[DFT (PBE)] Zr4As5S3 (P4mm): magnetic moment per atom = 0.00 μ_B/atom
[r2SCAN+U] Rb3NiO2(O2)2 (C2): highest magnetic moment on any atom = 0.82 Bohr magnetons, magnetization = 0.15 T, E(lowest non-FM order) − E(FM) = 2 meV per magnetic atom
[r2SCAN meta-GGA] Rb8Pd3Au2O6 (Pmmm): volume per atom = 26.8 A^3/atom
[r2SCAN meta-GGA] CuInS2 (Pna2_1): volume per atom = 21.2 A^3/atom [observed: CuInS2 (I-42d): volume 21.22 Å³/atom (diffraction)]
[r2SCAN meta-GGA] InOsO4 (P2_1/c): maximal altermagnetic spin-splitting energy = 0.44 eV, mean altermagnetic spin-splitting energy ⟨ΔE⟩ = 0.066 eV, altermagnetic (AM) stabilisation energy ΔE = min(E_non-AM) − min(E_AM) = 1.7 meV per magnetic atom
[HSE06 hybrid DFT] NaCu5S3 (P6322): calculated band gap = 0.00 eV [observed: optical gap 0.49 eV (hydrothermally synthesised, diffuse reflectance)]
[r2SCAN meta-GGA] NaMn4O8 (C2/m) (remark: the magnetic order is undecided): magnetic moment per atom = 0.08 μ_B/atom
[DFT (PBE)] NpMn2Ge2 (I4/mmm): E_f = -0.18 eV/atom
[r2SCANh] CuCo2FeS4 (C2): E_f = -0.65 eV/atom
[PBE against the same mixture] CaNi3In2 (P6/mmm), compare: mixture: energy above the competing phase assemblage with the Perdew-Burke-Ernzerhof functional = -1 meV atom⁻¹
[r2SCAN meta-GGA] Th3C4N2 (C2/m): magnetic moment per atom = 0.00 μ_B/atom
[r2SCAN+rVV10] V3O7 (P2_1/m): modulus of rigidity = 36 GPa, Young's modulus = 88 GPa
[r2SCAN+D4] LiCuGe3Te4 (P3m1): magnetic moment per atom = 0.00 μ_B/atom
[r2SCAN meta-GGA] SrIr2SiAs (P4/nmm): magnetic moment per atom = 0.00 μ_B/atom
[r2SCAN+U+rVV10] SnMoCl6 (P2): E_f = -1.17 eV/atom
[r2SCAN+U] Ni9O10 (C2/m): density = 6.39 g cm⁻³, total DOS at the Fermi energy = 0.23 per eV per atom
[r2SCAN+rVV10] Rb3Mo2Br9 (P6_3/mmc): E_f = -1.35 eV/atom
[r2SCAN+U] MnF3 (P6/m): density = 2.97 g cm⁻³, decomposition energy ΔE_d (compound minus competing phases) = 17 meV atom⁻¹ [observed: MnF3 (triclinic, distorted rhombohedral, P-1): density 3.66 g/cm³ (powder, X-ray diffraction)]
[r2SCAN+U] huntite-type YFe3(BO3)4 (R32): E_f = -2.50 eV/atom
[r2SCANh] RbLiHfO3 (C2/m): calculated band gap = 5.16 eV
[r2SCAN+rVV10] PbAu2S2 (P21/c): density = 9.22 g cm⁻³, decomposition energy ΔE_d (compound minus competing phases) = 10 meV atom⁻¹, cohesive energy = 3.67 eV/atom
[HSEsol] Cd2GeSe4 (Pnma): E_f = -0.51 eV/atom
[r2SCAN+U] KFeGeO4 (P6_3): volume per atom = 16.4 A^3/atom
[DFT (PBE)] CsMnSb2 (I4/mmm): highest magnetic moment on any atom = 3.61 Bohr magnetons, magnetization = 0.00 T, absolute spin polarisation at the Fermi level = 0.0 %, E(lowest non-FM order) − E(FM) = -248 meV per magnetic atom